DFT results

LDA run on w-AlN, -1% biaxial strain in the (0001) plane finished: calculated E_gap = 4.3 eV; vs lab value: unstrained AlN (wurtzite, P63mc): band gap = 6.0 eV (300 K)
GW (G₀W₀@PBEsol) run on 2H-SnS2 finished: calculated E_gap = 1.9 eV; vs lab value: band gap = 2.2 eV (2H, indirect)
r2SCAN run on MgGeN2 (space group R3m, rhombohedral), +2.4% biaxial strain in the (0001) plane, other dimensions held finished: calculated E_gap = 0.3 eV; vs lab value: MgGeN2 (Pna21): band gap = 4.28 eV (film, optical transmittance)
r2SCAN run on Nb2TiC3 (space group Immm, orthorhombic) finished: calculated E_gap = 0.0 eV